Na2Zn2SiSe (space group P4mm), (001) in-plane biaxial strain of +1.5% / PBEsol / computed energy gap 0.2 eV
Ba2InTaO6 (barium indium tantalate) (space group P4/mmm) / HSE06@PBE / computed energy gap 2.4 eV
ZrNi4Zn (space group F-43m), (110) in-plane biaxial strain of +1.6% / PBE / computed energy gap 0.0 eV
Mg2VO4 (space group Fd-3m), spins alternating (001) planes / PBEsol / computed energy gap 0.0 eV
Cs2IBr (space group Fm-3m) / LAK / computed energy gap 4.8 eV
Ru2CuAl6 (space group C2/m), +3% shear strain between [010] and [100] / r2SCAN / computed energy gap 0.0 eV
VWN2 (space group Pmm2), uniaxial strain ∥ [001]: -1.6% / r2SCAN / computed energy gap 0.0 eV
GeSn3S4 (space group Cm), at 2 GPa / HSE06@PBE / computed energy gap 0.4 eV [lab value: Ge0.25Sn0.75S (Pnma): band gap 1.27 eV (nanostructure, diffuse reflectance)]
InP3O9 (space group Cc), -0.8% biaxial strain in the (001) plane / PBE0@PBE / computed energy gap 7.1 eV [lab value: unstrained InP3O9 (phase not stated): band gap 5.6 eV]
HfSSe (space group P3m1) / r2SCAN / computed energy gap 0.9 eV
Ba3SrSn4O12 (space group Pmm2), uniaxial strain ∥ [100]: -1.2% / PBE+D3(BJ) / computed energy gap 1.2 eV
Ga5AlSb6 (space group P3m1) / PBEsol (remark: doubtful: the gap is so narrow that the bands may be crossed or inverted) / computed energy gap 0.1 eV
WMoS2Te2 (space group P-6m2), sheared by +1.8% between the [11-20] and [1-100] axes / vdW-DF2 / computed energy gap 0.0 eV
orthorhombic lead hafnium oxide (space group Pbam), uniaxial strain ∥ [010]: -1% / HSE06@PBE / computed energy gap 3.8 eV [lab value: unstrained PbHfO3 (perovskite, Pbam): band gap 3.4 eV (optical measurement)]
tetragonal perovskite barium titanium oxide, (100) in-plane biaxial strain of +3% / GW (G0W0@LDA) / computed energy gap 3.5 eV [lab value: unstrained BaTiO3 (P4mm): band gap 3.1 eV (bulk)]
corundum-type indium sulphide, (10-10) in-plane biaxial strain of +2% / WC / computed energy gap 0.0 eV [lab value: unstrained In2S3 (beta, tetragonal, I41/amd): band gap 2.0 eV (single crystal, optical absorption)]